First-principles data

| Crystal | Symmetry | System | Method | Remark | Result | expt. |
|---|---|---|---|---|---|---|
| trigonal PtS$_{2}$ | P-3m1 | ultrathin sheet, thickness of 4 layers | SCAN | - | directional harmonic mean hole mass ⟨1/m$_{h}$*⟩⁻¹ 3.061 m₀ | - |
| Ga$_{3}$SeS$_{2}$ | - | ultrathin sheet | DFT-LDA | - | alloy formation energy referenced to the corresponding GaSe and GaS sheets 2.756 meV atom⁻¹ | - |
| cubic CsKAgScCl$_{6}$ | F-43m | - | DFT (PBEsol) | - | calculated largest E$_{g}$ near the Fermi energy 3.153 eV; calculated gap between the highest occupied and lowest unoccupied levels 3.153 eV | - |
| wurtzite AlN (10-10) | - | 8.1 Å thin film | DFT (PBE) | - | surface energy per unit area 2.09 J m-2 | - |
| monoclinic YTaO$_{4}$ (010) | P2$_{1}$/c | 9.9 Å thin film | DFT (PBE) | - | calculated smallest direct gap 3.810 eV | bulk YTaO4 (C2/c): optical gap 5.0 eV (single crystal, absorption edge from Tauc plots of polarized transmittance) |
| monoclinic MgSn$_{3}$O$_{4}$ | Cm | - | PBE+D3(BJ) | - | avg. interlayer spacing 11.33 Å | - |
| Bi2Sb2SeSTe4 | - | neutral Te vacancy (site 4 of 4) in a sheet, 20-atom cell | DFT (PBE) | doubtful | E$_{vac}$ − E$_{CBM}$ 4.97 eV | - |
| trigonal AlGa$_{3}$N$_{4}$ | P3m1 | - | PET-OMat-S (machine-learned potential) | - | volume 11.5 A^3/atom | - |
| tetragonal TiVO$_{4}$ | I-4m2 | - | DFT-LDA | - | magnetization M 0.16 μB/atom | - |
| cubic YIn$_{3}$N$_{4}$ | Pm-3m | neutral N vacancy (V$_{\mathrm{N}}$) (next to 4 In and 2 Y), supercell of 32 atoms | DFT-LDA | - | average outward relaxation of the first-neighbor shell around the defect 0.029 Å; greatest distance moved by any host atom 0.057 Å | - |
| tetragonal CoNiAl$_{2}$ (110) | P4/mmm | 4.1 Å thin film | DFT (PBE) | - | density of states within about 0.2 eV of the Fermi energy 0.789 states/eV per atom; maximum atom-resolved spin moment 0.000 Bohr magnetons | - |
| rhombohedral Ga$_{2}$AsBi | R3m | neutral Ga vacancy (V$_{\mathrm{Ga}}$) (next to 1 As and 3 Bi), 28-atom supercell, elemental reference states | PET-MAD-S 1.6 (machine-learned potential) | - | ΔE$_{f}$ 1.02 eV | - |